Computed values

According to rVV10, Reuss's bound, as under hydrostatic pressure, bismuthinite (bismuth sulfide) has a compression modulus of 36 GPa. In the lab, it shows a bulk modulus of 36.6 GPa.

At the rVV10 level, orthorhombic cerium monosilicide [Pnma, no. 62] shows a formation energy from the elements of -0.6 eV atom⁻¹.

According to LAK, NaCl-type thorium monosulfide has an atomic volume of 24 Å³ per atom. When it is measured, the volume is 22.93 Å³/atom (diffraction).

At the MS2 level, AuSe [C2/m] shows a formation energy from the elements of 0.0 eV atom⁻¹. In experiments on it, the formation enthalpy is -9.008 kJ/mol.

At the MS2 level, BiO(IO3) [Pca21] shows a formation energy from the elements of -0.8 eV atom⁻¹.

According to BEEF-vdW, B11 TiAu [P4/nmm] has a formation energy from the elements of -0.4 eV atom⁻¹.

According to r2SCAN+D4, CsYTe3O8 [R-3] has an atomic volume of 17 Å³ per atom. Experiment gives CsYTe3O8 (R-3) a volume of 17.48 Å³/atom (298 K, diffraction).

According to HSEsol, rock-salt chromium nitride [Fm-3m, no. 225] (remark: without LO-TO splitting) has a highest Γ-point phonon frequency of 433 cm^-1. As measured, CrN (Fm-3m) has a highest zone-centre phonon of 403 cm⁻¹ (film, 300 K, far-infrared ellipsometry).